With DFT-PBEsol, we obtain for Al2NP [R3m] (remark: doubtful: the k-mesh, or the interpolation on it, may be too coarse) a bulk modulus of 99 GPa. With DFT-r2SCAN, we obtain for Co3SiSn3 [Cm] (biaxially strained by +2% in the (001) plane) an atomic volume of 16.8 A^3/atom. With PBE+D3(BJ), we obtain for GaAl2N3 [I-4m2] an elastic stiffness coefficient c33 of 271.3 GPa and an elastic stiffness coefficient c44 of 169.4 GPa. Calculations on zinc-blende cadmium monosulfide (-3% biaxial strain in (001), no Poisson relaxation) with DFT-PBEsol yield an E(ε) − E(0) of 20.52 meV/atom and a half-trace of the in-plane stress tensor (compression negative) of -4.506 GPa. With DFT-PBEsol, we obtain for AsGa3NP [Cm] (biaxially strained by +0.5% in the (001) plane) an atomic volume of 17.6 A^3/atom. Calculations on indium(II) telluride [C2/m] (biaxially strained by -1.5% in the (001) plane) with PBE+D3(BJ) (remark: doubtful: the gap is so narrow that the bands may be crossed or inverted) yield a calculated direct band gap of 0.251 eV. When unstrained InTe (tetragonal TlSe-type, I4/mcm) is measured, the band gap is 0.4 eV (77 K, scanning tunnelling spectroscopy). Calculations on CaO6SrTi2 [Cmmm] (biaxially strained by -2% in the (001) plane) with DFT-r2SCAN (remark: doubtful) yield an E(ε) − E(0) of 9.702 meV/atom. With MACE-MPA-0+D3(BJ) (machine-learned potential), we obtain for Ge2N2O [Cmc21] an atomic volume of 13.8 A^3/atom. In experiments on it, the volume is 13.68 Å³/atom (diffraction). Calculations on HfMg4O8Si [F-43m] with MACE-MPA-0+D3(BJ) (machine-learned potential) yield a longitudinal sound velocity vl (polycrystalline) of 7.232 km/s, a transverse sound velocity vt of the polycrystalline aggregate of 3.859 km/s and a Debye temperature ΘD from the average sound velocity of 584.8 K. With rVV10, we obtain for Ge2SbScTe5 [P3m1] (biaxially strained by +2.4% in the (0001) plane) a unit cell dimension a of 4.369 angstrom, a c lattice constant of 16.86 angstrom, a crystallographic density Dx of 5.660 g/cm³, a mean nearest-neighbour distance of 2.978 angstrom, a shortest Te–neighbor distance in the first coordination shell of 2.939 angstrom and a longest Te–neighbour distance in the first coordination sphere of 3.196 angstrom. Calculations on LiFeP [P4/nmm] with DFT-PBE yield an electronic density of states near the Fermi level (within about 0.2 eV) of 0.515 states/eV per atom. Calculations on Co3Ni2Si10 [R-3m] (-1% uniaxial strain along [1-100]) with DFT-r2SCAN yield a c lattice constant of 46.43 angstrom, a crystallographic density Dx of 5.058 g/cm³, a mean nearest-neighbour distance of 2.275 angstrom, a shortest Co–neighbor distance in the first coordination shell of 2.241 angstrom, a longest Co–neighbour distance in the first coordination sphere of 2.328 angstrom and an average lateral strain of 0.312 %. With r²SCAN+rVV10, we obtain for Hf2NbCN2 [Immm] (remark: doubtful: it includes the strain energy of another functional's geometry) a formation enthalpy of -1.58 eV/atom. Calculations on Fe3GaMn3Si [R3m] (+1% uniaxial deformation along [0001]) with MACE-MPA-0 (machine-learned potential) yield an atomic volume of 11.8 A^3/atom. With PBE+D3(BJ), we obtain for BiNaO2 [P4mm] (at p = 7.5 GPa) a calculated energy band gap of 0.86 eV. Calculations on Mg3MnO4 [C2/m] (-1.5% uniaxial deformation along [001]) with DFT-PBEsol yield a largest atomic spin magnetic moment of 4.008 Bohr magnetons, an E(ε) − E(0) of 1.841 meV/atom and a longitudinal stress in uniaxial tension (+) or compression (−) of -4.069 GPa. Calculations on As3BGa2 [P3m1] (biaxially strained by +3.6% in the (10-10) plane) with PBE+D3 yield an atomic volume of 21.3 A^3/atom. Calculations on ordered Ge0.375Si0.625 [P3m1] (biaxially strained by -0.5% in the (0001) plane) with PET-MAD-S 1.6 (machine-learned potential) yield an E(ε) − E(0) of 0.676 meV/atom and a half-trace of the in-plane stress tensor (compression negative) of -1.020 GPa. With DFT-PBE, we obtain for MgS2Sr [R-3m] (-1% uniaxial deformation along [11-20]) a lowest zone-centre optic mode frequency (negative when imaginary) of 127.1 1/cm. With DFT (LDA), we obtain for Ca2NF [P-3m1] a modulus of rigidity (Hill average) of 32.86 GPa, a VRH Young's modulus of 86.29 GPa, an elastic stiffness coefficient c11 of 164.1 GPa, an elastic stiffness coefficient c12 of 57.25 GPa and an elastic stiffness coefficient c13 of 16.49 GPa. With DFT (LDA), we obtain for Al5InN6 [P3m1] a calculated direct band gap of 1.372 eV. Calculations on Al2CuNi [Cmmm] with DFT (LDA) yield a formation enthalpy of -0.39 eV/atom. Calculations on S5TaV [I4mm] (at p = 3 GPa) with DFT-PBE yield an electronic density of states near the Fermi level (within about 0.2 eV) of 0.534 states/eV per atom. Calculations on a sheet of Cl4PbSn (uniaxial Δa/a0 = +2%, with a the shortest lattice vector) with HSE06@PBE yield a calculated direct band gap of 3.837 eV.